Computed values

According to DFT-LDA, a sheet of Sn3GeS4Se4 has a calculated bandgap of 0.56 eV.
According to PBE+U, orthorhombic ordered K0.5Rb1.5HgO2 (Amm2) has a calculated bandgap of 2.09 eV.
At the WC level, a sheet of V2Cl2FBr3 shows a calculated bandgap of 0.00 eV.
According to DFT (PBEsol), the (100) tetragonal Ca2CuO2Cl2 surface (I4/mmm) (slab thickness = 3.8 Å) has a calculated bandgap of 0.00 eV. As measured, bulk Ca2CuO2Cl2 (I4/mmm) has a band gap of 2.0 eV (single crystal, 77 K, scanning tunnelling spectroscopy).
According to r2SCAN meta-GGA, the (010) orthorhombic Ta2O5 surface (Cmmm) (slab thickness = 6.6 Å) has a calculated bandgap of 2.38 eV. In the lab, bulk Ta2O5 (phase not stated) shows a band gap of 3.9 eV.
At the PBE+D3(BJ) level, monoclinic NiPtTe4 (C2/m) shows a calculated bandgap of 0.00 eV.
At the DFT (PBE) level, orthorhombic HfSiO4 (Cmmm) shows a calculated bandgap of 2.01 eV. In the lab, HfSiO4 (amorphous) shows a band gap of 6.0 eV.
According to r2SCAN meta-GGA, orthorhombic Sr3HfTa2O9 (Cmmm) has a calculated bandgap of 0.00 eV.
At the PBEsol+D3 level, orthorhombic ordered CdS0.8Se0.2 (Imm2) shows a calculated bandgap of 0.77 eV.
At the BLYP+D3(BJ) level, the (001) cubic SrSi2 surface (P4_332) (slab thickness = 8.1 Å) shows a calculated bandgap of 0.00 eV. Measurements on bulk SrSi2 (SrSi2 type, P4332) find a band gap of 0.04 eV (thermal gap from carrier density at 180-300 K, Hall carrier density).
At the HSEsol level, the (0001) alpha-quartz GeO2 surface (slab thickness = 11.6 Å) shows a calculated bandgap of 5.11 eV. Measurements on bulk GeO2 (hexagonal, quartz type, P3121) find a band gap of 6.6 eV.
According to HSEsol, rhombohedral Na2HfWO6 (R-3) has a calculated bandgap of 3.48 eV.
According to HSE06 hybrid DFT, KO3Br (R3m) has a calculated bandgap of 5.60 eV.
According to HSE06@PBE, the (110) surface of RbNaF2 (P4/mmm) (5.3 Å film) has a calculated bandgap of 6.32 eV.
At the r2SCAN meta-GGA level, the (10-10) surface of Zn2SSe (P63mc) (10.3 Å film) shows a calculated bandgap of 1.84 eV.
At the PBE+D3 level, tetragonal In2SbBi (P4mm) shows a calculated bandgap of 0.00 eV.
At the r2SCAN meta-GGA level, the (100) monoclinic Au9HgSn2 surface (C2) (slab thickness = 8.8 Å) shows a calculated bandgap of 0.00 eV.
At the DFT (PBE) level, Na2SeO4 (Fddd) shows a calculated bandgap of 3.33 eV.
At the HSE06@PBE level, AlB2N3 (Cmc21) shows a calculated bandgap of 6.29 eV.
At the HSE06@PBE level, rhombohedral CdSnO3 shows a calculated bandgap of 2.75 eV. Measurements on CdSnO3 (R-3) find a band gap of 3.07 eV (ilmenite).
At the DFT (PBEsol) level, the (010) surface of SnGeS2 (Cm) (5.9 Å film) shows a calculated bandgap of 0.43 eV.
At the HSE06@PBE level, the (11-20) surface of In2AlSb3 (P3m1) (6.8 Å film) shows a calculated bandgap of 0.57 eV.
At the vdW-DF-cx level, the (100) monoclinic ordered TiGe0.5Si1.5 surface (C2) (slab thickness = 6.3 Å) shows a calculated bandgap of 0.00 eV.
According to HSE06@PBE, the (110) cubic BN surface (F-43m) (slab thickness = 12.8 Å) has a calculated bandgap of 3.99 eV. In the lab, bulk BN (cubic, F-43m) shows a band gap of 6.4 eV.
According to HSE06@PBE, InGaAu2S6 (P1) has a calculated bandgap of 2.06 eV.
According to GW (G0W0@PBEsol), rhombohedral Al2O3 (R3m) has a calculated bandgap of 6.64 eV. Experiment gives Al2O3 (phase not stated) a band gap of 9.0 eV (approximate).
At the HSE06@PBE level, a sheet of WMoS2Se2 (Pm) (1 layer) shows a calculated bandgap of 2.13 eV. As measured, WMoS2Se2 (alloy, P63/mmc) has an optical gap of 1.74 eV (nanostructure, UV-Vis absorbance).
At the GLLB-SC level, a nanosheet of trigonal Sc2Ge2S5 (P-3m1) (layer count 2) shows a calculated bandgap of 1.55 eV.
According to HSE06@PBE, monoclinic CdSnSi2O6 (C2/c) has a calculated bandgap of 4.13 eV.
At the r2SCAN+D3(BJ) level, monoclinic ordered Hf0.5Zr0.25Ti0.25N (C2/m) shows a calculated bandgap of 0.00 eV.
According to r2SCAN meta-GGA, the (10-10) surface of NiMoP2 (P63/mmc) (8.7 Å film) has a calculated bandgap of 0.00 eV.
According to HSE06@PBE, a nanosheet of trigonal PbBrI (P3m1) (layer count 3) has a calculated bandgap of 3.01 eV.